Calculated properties

At the vdW-DF2 level, calomel (HgCl) shows a theoretical min. direct gap of 2.49 eV.
When K2EuSiSe5 (P21/c) is measured, the band gap is 2.0 eV (monoclinic). According to r2SCANh, K2EuSiSe5 (space group P21/c) has a theoretical VBM–CBM gap of 1.5 eV.
In the lab, AgAsSe2 (R-3m) shows a volume of 22.54 Å³/atom (diffraction). According to PBE, AgAsSe2 (space group R-3m) has a V/N of 22 A^3/atom.
When Ta2C (P-3m1) is measured, the formation enthalpy is -200.4 kJ/mol (powder, 298 K, torsion-effusion CO equilibrium pressures at 1740-1900 K). According to LDA, α-Ta2C has a heat of formation of -0.7 eV per atom.
According to G0W0 and the Bethe-Salpeter equation, for the lowest exciton, which may be dark or indirect, Li2SO4·H2O (space group P21) (on the r2SCAN structure) has a theoretical Eg^opt of 8.31 eV.
Experiment gives CaTa2O6 (phase not stated) a band gap of 4.0 eV. According to RPBE, CaTa2O6 (space group Pnma) has a theoretical VBM–CBM gap of 3.5 eV.
At the r2SCAN level, Fe2P-type Pt2Ge shows a V/N of 15 A^3/atom.
According to G0W0 from r2SCAN, Tl4Nb2S11 (space group P-1) (on the r2SCAN+rVV10 structure) has a theoretical VBM–CBM gap of 2.1 eV.
In the lab, Co2FeGa (Fm-3m) shows a = 5.737 Å (298 K). At the BEEF-vdW level, full-Heusler Co2FeGa shows a unit cell dimension a of 5.751 Å.
In the lab, Sr (Fm-3m) shows a shear modulus of 6.03 GPa, a Young's modulus of 16 GPa (fcc), a Poisson's ratio of 0.28 (α (A1), 298 K), a C11 of 17 GPa (from measured phonon spectra) and a C12 of 9.9 GPa (single crystal, 298 K). At the vdW-DF-cx level, fcc Sr shows an isotropic shear modulus of 7.09 GPa, an aggregate Young's modulus of 17.8 GPa, an orientation-averaged Poisson's ratio of 0.257, an elastic stiffness constant C11 of 14.9 GPa, an elastic stiffness constant C12 of 10.9 GPa and an elastic stiffness constant C13 of 10.9 GPa.
At the HSE06+D3 level, tetradymite-type Sb2Te2Se shows a heat of formation of -0.2 eV per atom.
According to PBE0, LaAl (space group Cmcm) has a unit cell dimension a of 9.462 Å, a lattice parameter b of 7.791 Å and a c-axis lattice parameter of 5.765 Å.
At the r2SCAN+rVV10 level, Tb3Fe5O12 (space group Ia-3d) (remark: 4f levels left out) shows a theoretical VBM–CBM gap of 1.4 eV.
Experiment gives InP (F-43m) a bulk modulus of 72.5 GPa. According to vdW-DF3-opt2, zinc-blende InP (space group F-43m) has a K0 of 63 GPa.
Experiment gives SnO2 (P42/mnm) a highest zone-centre phonon of 779.5 cm⁻¹ (rutile, powder, 80 K, Raman spectroscopy). At the PBE+D3 level, rutile SnO2 (space group P42/mnm) (remark: without LO-TO splitting) shows a highest optical phonon frequency at Γ of 726 1/cm.
According to SCAN, Ta2AlC MAX phase (space group P63/mmc) has a heat of formation of -0.5 eV per atom.
According to revPBE, NiSO4·H2O (space group C2/c) (remark: in its own antiferromagnetic order) has a magnetization M of 0.0 μB per atom.
Experimentally, Ag (Fm-3m) has a longitudinal speed of sound of 3600 m/s (typical value), a transverse speed of sound of 1640 m/s, or 1.64 km/s and a Debye temperature of 215 K (fcc). According to PBE, Ag (space group Fm-3m) has a longitudinal sound speed cl of 3.57 km s⁻¹, a transverse sound velocity of 1.65 km s⁻¹ and a Debye temperature of 209 K.
Experimentally, Cu2O(SO4) (C2/m) has a formation enthalpy of -917 kJ/mol (powder, 298.15 K, HCl solution calorimetry). According to HSEsol, dolerophanite (Cu2O(SO4)) has a heat of formation of -1.1 eV per atom.
Experimentally, Ba4Ru3O10 (Cmce) has a bulk modulus of 113.3 GPa (X-ray diffraction to 5.4 GPa). At the vdW-DF2 level, Ba4Ru3O10 (space group Cmce) shows a K0 of 92 GPa.
Experimentally, NdIr2 (Fd-3m) has a formation enthalpy of -202.8 kJ/mol (powder, direct synthesis calorimetry). At the PBE+D3 level, cubic Laves phase NdIr2 shows a heat of formation of -0.7 eV per atom.
As measured, ZnSnP2 (I-42d) has an electronic permittivity of 8.08 (chalcopyrite, 300 K). According to LDA, chalcopyrite ZnSnP2 (space group I-42d) has an ε∞ of 12.7.
Experimentally, Nb3Sn (Pm-3n) has a Debye temperature of 234 K (polycrystal, 98.3% dense, calorimetric, T^3 term of the normal-state heat capacity below 22 K). According to PBE0, cubic Nb3Sn has a Debye temperature of 119 K.
According to B3LYP, Na3VB6O13 (space group P212121) (remark: it relaxed far from the starting structure) has a theoretical min. direct gap of 5.57 eV.
At the OFR2 level, orthorhombic BeSiN2 shows an isotropic shear modulus of 174 GPa, an aggregate Young's modulus of 415 GPa, an orientation-averaged Poisson's ratio of 0.192, an elastic stiffness constant C11 of 495 GPa, an elastic stiffness constant C12 of 122 GPa and an elastic stiffness constant C13 of 77.6 GPa.
At the revPBE level, orthorhombic GdScO3 shows a heat of formation of -3.3 eV per atom.
In experiments on In2O3 (Ia-3), the electronic permittivity is 4.08 (single crystal). At the r2SCANh level, bixbyite In2O3 (space group Ia-3) shows an ε∞ of 4.06.
At the r2SCAN0 level, KV2O4(IO3)3 (space group Ima2) (on the r2SCAN structure) shows a theoretical VBM–CBM gap of 3.7 eV.
In the lab, BaTiO3 (P4mm) shows a volume of 12.86 Å³/atom (diffraction). According to optB88-vdW, tetragonal perovskite BaTiO3 has a V/N of 13 A^3/atom.
In the lab, CaS (Fm-3m) shows a highest zone-centre phonon of 232 cm⁻¹ (infrared spectroscopy). According to HSE06+D3, oldhamite (CaS) (remark: without LO-TO splitting) has a highest optical phonon frequency at Γ of 249 1/cm.
In experiments on PbCuAsS3 (Pmn21), the band gap is 1.31 eV (orthorhombic). At the HSE06 level, PbCuAsS3 (space group Pmn21) shows a theoretical min. direct gap of 1.81 eV.
Experiment gives ZnCr2Se4 (Fd-3m) an optical gap of 1.28 eV (at room temperature, by optical measurement, on a single crystal). At the LAK level, spinel ZnCr2Se4 shows a theoretical min. direct gap of 1.13 eV.